Simulation summary

CaInSb (Cmcm, #63) / r²SCAN+rVV10 / V/N: 31 A^3/atom
Nd₃S₂Br₅ (Pnma, #62) / r²SCAN+rVV10 / V/N: 28 A^3/atom
Sc2OsPb (Fm-3m) / r2SCAN / V/N: 20 A^3/atom
Sr₃B₂S₆ (C2/c, #15) / r²SCAN+rVV10 / V/N: 23 A^3/atom; vs lab value: volume = 23.05 Å³/atom (diffraction)
vanadium(IV) oxide(B) / r²SCAN+U / V/N: 11 A^3/atom; vs lab value: volume = 11.42 Å³/atom (diffraction)
MgInCrS₄ (Imma, #74) / r2SCAN / V/N: 21 A^3/atom
Au(TeO₃)Br (P1̄, #2) / r²SCAN+rVV10 / V/N: 19 A^3/atom
Ti4Cr2Ge5 (Ibam) / r2SCAN / V/N: 15 A^3/atom
potassium yttrium diphosphate (KYP₂O₇) (P2₁/m, #11) / r2SCAN / V/N: 15 A^3/atom
Cu₃Sn₄ (C2/m, #12) / r2SCAN / V/N: 20 A^3/atom
KDyTe₂ (R3̄m, #166) / r2SCAN / V/N: 36 A^3/atom
Ca₂CuGe₂ (C2/m, #12) / r²SCAN+rVV10 / V/N: 21 A^3/atom